{"formula": "ordered Ga0.5Al0.5N", "sg": "R3m", "case": "-1.6% biaxial strain in the (0001) plane", "xc": "DFT-r2SCAN", "volume [Å^3/atom]": 10.6}
{"formula": "β-cristobalite SiO2", "sg": "I-42d", "xc": "DFT-PBEsol", "lattice parameter a [Å]": 5.002, "unit-cell parameter c [Å]": 7.353, "mass density [g cm⁻³]": 2.169, "average nearest-neighbor distance [Å]": 1.621, "minimum first-shell distance around O [Å]": 1.621, "longest O bond length in the first coordination shell [Å]": 1.621, "lab value": "a = 5.07, c = 7.17 Å (β-cristobalite); SiO2 (amorphous, fused quartz fiber): density 2.2 g/cm³"}
{"formula": "half-Heusler CoTiSb", "xc": "DFT-PBEsol", "remark": "doubtful", "hole conductivity effective mass (directional harmonic mean) [mₑ]": 0.761, "lab value": "hole mass 1.9 m_e (half-Heusler C1b, single crystal, heavy holes, ARPES)"}
{"formula": "In2ScYN4", "sg": "I-4m2", "xc": "DFT (LDA)", "computed bandgap energy [eV]": 1.09}
{"formula": "Ti2TaC2N", "sg": "P-3m1", "xc": "DFT (LDA)", "N(E) within ~0.2 eV of EF [states/eV per atom]": 0.344}
{"formula": "YP", "sg": "Fm-3m", "xc": "DFT-PBEsol", "N(E) within ~0.2 eV of EF [states/eV per atom]": 0.116, "orientationally averaged unscreened plasma frequency [eV]": 2.547, "orientation-averaged ρλ product [10⁻¹⁶ Ω m²]": 53.33}
{"formula": "Pt2Si", "sg": "I4/mmm", "case": "at 6 GPa", "xc": "RPBE", "N(E) within ~0.2 eV of EF [states/eV per atom]": 0.254, "avg. Fermi velocity vF [10⁵ m/s]": 10.38}
{"formula": "ordered Cd0.5Zn0.5Se", "sg": "P-4m2", "case": "at 4 GPa", "xc": "PET-OMat-S (machine-learned potential)", "lattice thermal conductivity (κxx + κyy + κzz)/3 at 300 K [W/m-K]": 6.207, "lattice thermal conductivity perpendicular to the c axis at 300 K [W/m-K]": 6.405, "c-axis component of the lattice thermal conductivity tensor at 300 K [W/m-K]": 5.808, "average lattice thermal conductivity of the isotopically pure crystal at 300 K [W/m-K]": 6.354}
{"formula": "wurtzite CdS", "sg": "P63mc", "xc": "DFT-HSE06", "computed direct band gap [eV]": 1.998, "lab value": "band gap 2.42 eV"}
{"formula": "HgS", "sg": "P63/mmc", "xc": "DFT-PBEsol", "N(E) within ~0.2 eV of EF [states/eV per atom]": 0.229, "avg. Fermi velocity vF [10⁵ m/s]": 4.308, "energy difference ΔE with respect to the zincblende phase [meV/atom]": 210.0}
{"formula": "Ti2NbB6", "sg": "R-3m", "xc": "DFT-PBEsol", "K0 [GPa]": 279}
{"formula": "hexagonal ZnS", "case": "-1% biaxial strain in the (11-20) plane", "xc": "PBEsol on HSE06 bands with spin–orbit coupling", "directionally averaged electron mobility at 300 K [cm2/V·s]": 463.9, "mean μe in the strained plane at 300 K [cm2/V·s]": 461.4, "out-of-plane component of the electron mobility μn under in-plane strain (300 K) [cm2/V·s]": 468.8, "direction-averaged hole drift mobility at 300 K [cm2/V·s]": 53.57, "average hole mobility in the strained plane at 300 K [cm2/V·s]": 61.57, "out-of-plane hole mobility at 300 K (normal to the strain plane) [cm2/V·s]": 37.56, "lab value": "unstrained ZnS (phase not stated): hole mobility 10 cm²/(V s) (single crystal, 300 K); unstrained ZnS (sphalerite, F-43m): electron mobility 180 cm²/(V s) (298 K)"}
{"formula": "Pt", "sg": "Fm-3m", "xc": "BLYP", "Debye characteristic temperature from elastic data [K]": 169.2, "lab value": "Debye temperature 225 K (fcc, 298 K)"}
{"formula": "TiMoN2", "sg": "Imm2", "xc": "DFT-PBEsol", "lowest ω_opt(Γ) (< 0 if imaginary) [cm⁻¹]": 253.4}
{"formula": "rock-salt ScP", "sg": "Fm-3m", "xc": "DFT (LDA)", "G_Hill [GPa]": 69.07, "modulus of elasticity (Hill average) [GPa]": 171.3, "elastic tensor component C11 [GPa]": 255.3, "elastic tensor component C12 [GPa]": 37.13, "elastic tensor component C44 [GPa]": 50.43, "frequency of the highest optical mode at Γ in the computed cell [cm⁻¹]": 340.9}
{"formula": "zircon VLuO4", "xc": "DFT-PBEsol", "lattice parameter a [Å]": 7.018, "unit-cell parameter c [Å]": 6.187, "mass density [g cm⁻³]": 6.320, "average nearest-neighbor distance [Å]": 1.798, "mean bond length at the V site for 4-fold coordination [Å]": 1.709, "lab value": "a = 7.025, c = 6.235 Å (powder), density 6.266 g/cm³ (zircon-type, single crystal, 296 K, X-ray density, single-crystal X-ray diffraction)"}
{"formula": "hcp Cd", "sg": "P63/mmc", "case": "+3% shear strain between [0001] and [11-20]", "xc": "DFT-PBEsol", "intrinsic resistivity at 300 K [μΩ-cm]": 8.3, "lab value": "unstrained Cd (hcp, P63/mmc): resistivity 7.6 μΩ cm"}
{"formula": "antifluorite Li2Se", "case": "at 3 GPa", "xc": "DFT-PBE", "CBM effective mass [mₑ]": 0.36}
{"formula": "α′-InAg3", "case": "-1.5% biaxial strain in the (001) plane, other dimensions held", "xc": "PBEsol+D3(BJ)", "computed bandgap energy [eV]": 0.00}
{"formula": "Be8Se5S3", "sg": "I-4m2", "xc": "PET-MAD-S 1.6+D3(BJ) (machine-learned potential)", "E_mix (ref. BeSe and BeS, both F-43m) [meV/atom]": 15.65}
{"formula": "NbTa2", "sg": "P-3m1", "xc": "DFT (LDA)", "N(E) within ~0.2 eV of EF [states/eV per atom]": 1.315, "avg. Fermi velocity vF [10⁵ m/s]": 3.889}
{"formula": "ceria (CeO2)", "sg": "Fm-3m", "case": "+2% biaxial strain in the (001) plane", "xc": "SevenNet-0 (machine-learned potential)", "remark": "without LO-TO splitting", "highest Γ-point phonon frequency [cm⁻¹]": 423, "lab value": "unstrained CeO2 (cubic fluorite, Fm-3m): highest zone-centre phonon 462 cm⁻¹ (powder, Raman spectroscopy)"}
{"formula": "Li2ZrN2", "sg": "P-3m1", "case": "-1.6% biaxial strain in the (0001) plane", "xc": "PBEsol on HSE06 bands with spin–orbit coupling", "directionally averaged electron mobility at 300 K [cm2/V·s]": 56.44, "mean μe in the strained plane at 300 K [cm2/V·s]": 73.77, "direction-averaged hole drift mobility at 300 K [cm2/V·s]": 82.33, "average hole mobility in the strained plane at 300 K [cm2/V·s]": 109.7, "out-of-plane hole mobility at 300 K (normal to the strain plane) [cm2/V·s]": 27.59}
{"formula": "NaYSe2", "sg": "R-3m", "case": "-2.4% biaxial strain in the (0001) plane", "xc": "DFT-PBEsol", "lattice parameter a [Å]": 3.988, "unit-cell parameter c [Å]": 21.08, "mass density [g cm⁻³]": 4.630, "average nearest-neighbor distance [Å]": 2.860, "minimum first-shell distance around Se [Å]": 2.822, "longest Se bond length in the first coordination shell [Å]": 2.973, "lab value": "unstrained NaYSe2 (NaFeO2 type, R-3m): a = 4.118, c = 20.82 Å"}
{"formula": "ordered Mg0.5Zn0.5O", "sg": "P4/mmm", "xc": "DFT-HSE06", "computed bandgap energy [eV]": 3.43, "lab value": "Mg0.5Zn0.5O (alloy): band gap 4.5 eV (film)"}
{"formula": "MoSi2-type Al2Os", "case": "+1% biaxial strain in the (110) plane, other dimensions held", "xc": "DFT (LDA)", "computed bandgap energy [eV]": 0.19}
{"formula": "L10 AlTi", "case": "+2% uniaxial strain along [110]", "xc": "PET-OMat-S (machine-learned potential)", "E_strained − E_unstrained [meV/atom]": 2.267, "uniaxial tensile stress (negative in compression) [GPa]": 2.156}
{"formula": "W3Nb", "sg": "Pm-3m", "xc": "DFT-PBE", "volume [Å^3/atom]": 16.9}
{"formula": "Al2GaN2As", "sg": "I-4m2", "xc": "DFT-PBE", "ΔHf [eV/atom]": -0.48}
{"formula": "CuRhTa2", "sg": "I4/mmm", "xc": "DFT (LDA)", "remark": "doubtful: it includes the strain energy of another functional's geometry", "ΔHf [eV/atom]": -0.15}
{"formula": "zinc-blende AlAs", "case": "+1.5% uniaxial strain along [110]", "xc": "DFT-PBEsol", "mass density [g cm⁻³]": 3.669, "average nearest-neighbor distance [Å]": 2.460, "minimum first-shell distance around As [Å]": 2.460, "longest As bond length in the first coordination shell [Å]": 2.471, "mean lateral strain ε_lat [%]": -0.390, "lab value": "unstrained AlAs (zincblende, F-43m): density 3.76 g/cm³ (calculated from lattice parameter)"}
{"formula": "AgLi", "sg": "P4/nmm", "case": "2 + 2 superlattice", "xc": "DFT-PBE", "volume [Å^3/atom]": 17.1, "lab value": "AgLi (Pm-3m): volume 15.90 Å³/atom (diffraction)"}